DFT results

Q: What does PBE give for the neutral point defect V_N (next to 2 Mo and 4 W) in orthorhombic WMoN₂ (space group Pmm2) (32-atom cell)?
A: The mean outward shift of the defect site's first shell of neighbours is -0.026 Å and the largest shift of a host atom is 0.057 Å.

Q: What does PBE give for the point defect Bi_Zr in tetragonal zirconium(IV) oxide (ZrO₂) (space group P4₂/nmc) (1 in 8)?
A: The net spin moment of the cell is 0.999 μB and the largest spin moment on one atom is 0.162 μB.

Q: What does PBEsol give for cubic Mo₄GaSe₈ (space group F-43m)?
A: The lattice constant a is 10.12 Å, the density is 6.957 g/cm³, the mean distance to the nearest neighbour is 2.438 Å and the shortest distance between two atoms is 2.411 Å.
Experiment gives it a = 10.16 Å (diffraction).

Task: estimate the LDA result for the (0001) surface of Cu2Al3 (space group P-3m1) (20.0 Å film).
Answer: work function 4.44 eV

Q: What does LDA give for a slab model of the (100) surface of Pt₂GeSi (about 7 Å thick (on the ordered crystal's own axes), with Pb for the outermost Ge)?
A: The mean distance to the nearest neighbour is 2.424 Å, the height between the outermost atoms is 6.657 Å and the distance from a replaced site to the nearest atom of the rest of the film is 2.796 Å.

Q: What does PBEsol give for rhombohedral AgGaNBr(11-20) (space group R3m) (8.3 Å film)?
A: The mean distance to the nearest neighbour is 2.082 Å, the distance between the film's outermost nuclei is 9.955 Å and the shortest distance between two atoms is 1.854 Å.

Task: estimate the PBEsol result for tetragonal TaTiC₂ (space group P4/mmm).
Answer: formation energy -0.87 eV/atom

Task: estimate the PBEsol result for the neutral point defect In_Sc (site 3 of 3) in orthorhombic ScInN₂ (space group Pmm2) (24-atom cell, from the pure elements).
Answer: formation energy 4.19 eV

Q: What does LDA give for orthorhombic MnNiP(0 1 0) (space group Pnma) (5.2 Å film)?
A: The magnetic moment is 0.78 μB/atom.

Q: What does r²SCAN give for CsCl-type MgAg?
A: The density of states within about 0.4 eV of the Fermi level is 0.273 states/eV per atom.

Task: estimate the PBE result for rhombohedral magnesium metastannate (MgSnO₃) (space group R32).
Answer: static dielectric constant 11.2
Experiment gives MgSnO3 (phase not stated) a static permittivity of 33 (ceramic, 293 K, at 1 MHz).

Task: estimate the PBE+rVV10L result for a freestanding sheet of monoclinic TiSnS₂Se₂ (space group Pm) (1 layer) (remark: doubtful).
Answer: work function 5.69 eV

Task: estimate the LAK result for W2MoVS8 (space group Pmm2).
Answer: density of states within about 0.4 eV of the Fermi level 0.223 states/eV per atom

Q: What does PBEsol give for monoclinic TiGeSi (space group C2/c)?
A: The lattice constant a is 4.875 Å, the lattice constant b is 8.358 Å, the lattice constant c is 4.949 Å, the density is 5.617 g/cm³, the mean distance to the nearest neighbour is 2.563 Å and the β of the conventional cell is 119.4 °.

Task: estimate the r²SCAN result for tetragonal WPt₃(1 0 0) (space group I4/mmm) (7.8 Å film).
Answer: calculated band gap 0.00 eV

Task: estimate the PBEsol result for a freestanding sheet of CdPO₃.
Answer: ionization potential 7.63 eV